{"formula": "Ti2SiGe", "sg": "Pmmm, orthorhombic", "xc": "LDA", "remark": "without LO-TO splitting", "highest phonon wavenumber at q = 0 (without LO–TO splitting) [cm^-1]": 375}
{"formula": "TiVO4", "sg": "I-4m2, tetragonal", "case": "biaxially strained by -2% in the (110) plane", "xc": "PBEsol+U", "average DOS within approximately ±0.2 eV of the Fermi level [states/eV per atom]": 0.476, "spin polarization near the Fermi level [%]": 100, "largest single-site spin moment (m_max) [Bohr magnetons]": 1.097}
{"formula": "Cd6HgSeTe6", "sg": "Cm", "xc": "PBE", "formation energy from the elements [eV atom⁻¹]": -0.4}
{"formula": "PbHf2SiO8", "sg": "Pm, monoclinic", "xc": "r2SCAN", "ρ [g cm⁻³]": 8.589, "average distance from each atom to its closest neighbor [angstrom]": 1.956, "cell parameter a [angstrom]": 4.682, "cell parameter along the b axis [angstrom]": 3.145, "c [angstrom]": 9.457, "interaxial angle β in the conventional cell [°]": 91.24}
{"formula": "TaVS5", "sg": "I4mm, tetragonal", "case": "at 0.5 GPa", "xc": "PBE", "atomic volume [Å^3/atom]": 32}
{"formula": "In2GaAlN4", "sg": "Pmm2, orthorhombic", "xc": "PBE", "formation energy from the elements [eV atom⁻¹]": -0.2}
{"formula": "NaLaTi2O6", "sg": "I-42m", "case": "-2.25% uniaxial strain along [001]", "xc": "WC", "calculated energy band gap [eV]": 2.1}
{"formula": "tetragonal sodium metaniobate", "sg": "P4/mbm, tetragonal", "xc": "PBEsol", "atomic volume [Å^3/atom]": 12, "observed": "NaNbO3 (Pbcm): volume = 11.92 Å³/atom (diffraction)"}
{"formula": "Li3VF7", "sg": "R3m, rhombohedral", "xc": "PBE+U", "net magnetic moment μ [μB per atom]": 0.1}
{"formula": "CsRbI2", "sg": "P-3m1, trigonal", "xc": "MACE-MPA-0 (machine-learned potential)", "remark": "without LO-TO splitting", "highest phonon wavenumber at q = 0 (without LO–TO splitting) [cm^-1]": 75}
{"formula": "TaNb2CO2", "sg": "Cm, monoclinic", "case": "uniaxial strain ∥ [010]: +0.5%", "xc": "PW91", "calculated energy band gap [eV]": 0.0}
{"formula": "trizinc tellurate", "sg": "R3, rhombohedral", "case": "biaxially strained by -2.4% in the (0001) plane", "xc": "HSE06@PBE", "calculated energy band gap [eV]": 3.2}
{"formula": "HgCdSeTe", "sg": "Pmm2", "case": "-4.5% biaxial strain in the (010) plane", "xc": "HSE06", "calculated direct band gap [eV]": 0.459}
{"formula": "TiBiFe2O6", "sg": "R3, rhombohedral", "case": "uniaxial strain ∥ [1-100]: +2.4%", "xc": "PET-OMat-S (machine-learned potential)", "remark": "not the ground state", "energy relative to the unstrained structure [meV atom⁻¹]": 3.059, "longitudinal stress in uniaxial tension (+) or compression (−) [GPa]": 3.424}
{"formula": "LiMn3O6", "sg": "Cm", "xc": "PBE+U", "formation energy from the elements [eV atom⁻¹]": -2.0}
{"formula": "HfRuPtSi2", "sg": "I-4m2, tetragonal", "xc": "PBE", "remark": "without LO-TO splitting", "highest phonon wavenumber at q = 0 (without LO–TO splitting) [cm^-1]": 558}